Crystal  Symmetry  System  Functional  Remark  Volume [Å³/atom]  experimental value
rhombohedral Co<sub>3</sub>AuSn<sub>6</sub>  R-3m, No. 166  -  HSE06  -  19.1  -
monoclinic C<sub>4</sub>H<sub>7</sub>I<sub>2</sub>NTe<sub>2</sub>  Cc, No. 9  +2.4% strain applied along the [001] axis  r2SCAN  -  17.9  -
monoclinic ZnSb<sub>2</sub>O<sub>6</sub> (zinc antimonate)  C2/m, No. 12  P = 5 GPa  PET-OMat-S (machine-learned potential)  -  12.2  ZnSb2O6 (P42/mnm) at ambient pressure: volume = 11.19 Å³/atom (diffraction)
cubic TaCo  Pm-3m, No. 221  (001) biaxial strain, ε = -2%  PBEsol  not the ground state  14.0  -
NiPtBi3  P21/m  +1.5% uniaxial strain along [001]  r2SCAN  -  23.6  -
ReMo3O12  Im-3m  -  PBEsol+U  -  13.5  -
monoclinic C<sub>4</sub>OS<sub>5</sub>  Pc, No. 7  P = 2 GPa  HSE06+D3  -  16.6  C4OS5 (Pc) at ambient pressure: volume = 18.66 Å³/atom (294 K, diffraction)
In5N2As3  R3m  -  PBEsol  -  22.6  -
orthorhombic ordered In<sub>0.875</sub>Al<sub>0.125</sub>Sb  Amm2, No. 38  -2% strain applied along the [010] axis  PET-OMat-S (machine-learned potential)  -  35.4  -
orthorhombic Y<sub>4</sub>S<sub>3</sub>O<sub>4</sub>  Amm2, No. 38  P = 4.5 GPa  SevenNet-l3i5 (machine-learned potential)  -  16.5  -
Mg2Ga2S5  P-3m1  -1% biaxial strain in the (0001) plane  PET-OMat-S+D3(BJ) (machine-learned potential)  -  19.6  -
rhombohedral Nb<sub>3</sub>Ti<sub>2</sub>Mo<sub>2</sub>  R-3m, No. 166  -  HISS  -  16.7  -
scheelite-type scandium vanadate  -  (001) biaxial strain, ε = +1%  HSE06  -  10.5  unstrained ScVO4 (I41/amd): volume = 11.72 Å³/atom (diffraction)
tetragonal Hf<sub>2</sub>Pt<sub>2</sub>Co<sub>2</sub>ZnGa  P-4m2, No. 115  P = 4.5 GPa  PBEsol  -  14.5  -
rhombohedral ordered In<sub>0.5</sub>Ga<sub>0.5</sub>P  R3m, No. 160  ordering with R3m symmetry, 25% of pairs unlike  PBEsol  -  22.7  -
trigonal Pd<sub>9</sub>HfPb<sub>2</sub>  P-3m1, No. 164  -  PET-OMat-S (machine-learned potential)  -  17.0  -
rhombohedral PdCo<sub>2</sub>Ni<sub>2</sub>Si<sub>10</sub>  R3m, No. 160  P = 3 GPa  PBEsol  -  13.1  -
monoclinic ordered Y<sub>2</sub>Sn<sub>0.5</sub>Ge<sub>0.5</sub>Se  P2/m, No. 10  -  PET-OMAD-S (machine-learned potential)  -  25.1  -
Ir12Co2Ni  I4/m  -  r2SCAN  -  13.7  -
hexagonal HfNi<sub>6</sub>Ge<sub>6</sub>  P6/mmm, No. 191  (0001) biaxial strain, ε = -0.75%  MACE-MPA-0 (machine-learned potential)  -  13.6  -
triclinic C<sub>5</sub>H<sub>3</sub>IN<sub>2</sub>O<sub>2</sub>  P1, No. 1  P = 4 GPa  LDA  -  9.9  -
trigonal Ta<sub>2</sub>HfGe<sub>3</sub>C<sub>6</sub>  P3m1, No. 156  -  r2SCAN  -  13.4  -
tetragonal Sr<sub>3</sub>Al<sub>2</sub>O<sub>6</sub> (tristrontium aluminate)  I4/mmm, No. 139  (100) biaxial strain, ε = +1.2%  SevenNet-0 (machine-learned potential)  -  13.4  -
monoclinic Pd<sub>2</sub>PtSn<sub>4</sub>  C2/m, No. 12  -  MACE-MPA-0 (machine-learned potential)  -  21.8  -
rhombohedral ordered Mg<sub>0.5</sub>Zn<sub>0.5</sub>S<sub>0.25</sub>Te<sub>0.75</sub>  R3m, No. 160  -  PET-OMat-S (machine-learned potential)  -  29.4  -
hexagonal BaPb<sub>3</sub>O<sub>4</sub>  P-62c, No. 190  -  PBEsol  -  20.3  -
orthorhombic GaBN<sub>2</sub>  Aem2, No. 39  P = 2 GPa  rev-vdW-DF2  -  10.4  -
Ba2Au6SiGe  P4mm  -  r2SCAN  -  23.2  -
rhombohedral Mg<sub>3</sub>La<sub>2</sub>O<sub>6</sub>  R3m, No. 160  -  HSE06  -  15.2  -
orthorhombic SbNO  I2<sub>1</sub>2<sub>1</sub>2<sub>1</sub>, No. 24  -3% strain applied along the [001] axis  PBEsol  -  19.7  -
IrNi5  P-62m  -0.75% biaxial strain in the (0001) plane  r2SCAN  doubtful  11.2  -
tetragonal Mg<sub>5</sub>Pd<sub>4</sub>Pt  P4/mmm, No. 123  -  MACE-MPA-0 (machine-learned potential)  doubtful: it relaxed to a cell whose proportions differ from the given one's by over 8%  16.0  -